[PET-OMAD-S (machine-learned potential)] Hf₃C₂N (I4/mmm) (remark: without LO-TO splitting): highest phonon wavenumber at q = 0 (without LO–TO splitting) = 624 cm⁻¹
[r²SCAN] CaAg₂Se₂ (P3̄m1): crystallographic density D_x = 5.925 g/cm³, mean nearest-neighbor separation = 2.794 Å, length of lattice vector a = 4.336 Å, length of lattice vector c = 7.121 Å, ⟨d_NN⟩ (Ca site, 6-fold coordination) = 2.976 Å
[SevenNet-l3i5 (machine-learned potential)] rhombohedral elemental antimony (R3̄m) (remark: without LO-TO splitting): highest phonon wavenumber at q = 0 (without LO–TO splitting) = 150 cm⁻¹; vs experimental value: highest zone-centre phonon 150.8 cm⁻¹ (single crystal, 290 K, femtosecond pump-probe reflectivity)
[GGA-PBEsol] Ru₆ZnSi (P4/mmm): volume = 13.2 Å³/atom
[r²SCAN] MgTiO₃ (magnesium titanium trioxide) (C2/m): hole effective mass m_h* harmonically averaged over directions = 2.499 m0, Hill shear modulus = 61.56 GPa, modulus of elasticity (Hill average) = 158.9 GPa, ν_VRH = 0.291, polycrystalline longitudinal elastic wave velocity v_l = 7.748 km s⁻¹; vs experimental value: MgTiO3 (ilmenite structure, R-3): longitudinal speed of sound 8.38 km/s (polycrystal)
[optB88-vdW] LiAgCdSiSe3Te (P1): electron band mass = 0.15 m0
[PBEsol on HSE06 bands with spin–orbit coupling] Sc2InGaN4 (Cmmm), +1.2% biaxial strain in the (100) plane: directionally averaged electron mobility at 300 K = 1255 cm2/V·s, mean mobility of electrons parallel to the strained plane at T = 300 K = 1173 cm2/V·s, 300 K electron mobility, perpendicular to the plane of strain = 1419 cm2/V·s
[GGA-PBEsol] ordered Hg₀.₅Zn₀.₅S (Pmc2₁): electron band mass = 0.08 m0
[GGA-PBEsol] Ba₂RuZnO₆ (Fm3̄m), -2% axial strain in the [111] direction (remark: not the ground state; without LO-TO splitting): highest phonon wavenumber at q = 0 (without LO–TO splitting) = 725 cm⁻¹
[GGA-PBEsol] Mg₄GeTe₃S₂ (Cm), with the lattice vectors of Mg₄GeSe₃S₂: computed smallest valence-to-conduction band gap at the same k-point = 0.767 eV
[LAK] MgPt2In (I4/mmm) (remark: doubtful: it includes the strain energy of another functional's geometry): E_form = -0.72 eV/atom
[GGA-PBEsol] CsLiTe (P4/nmm): computed bandgap = 2.22 eV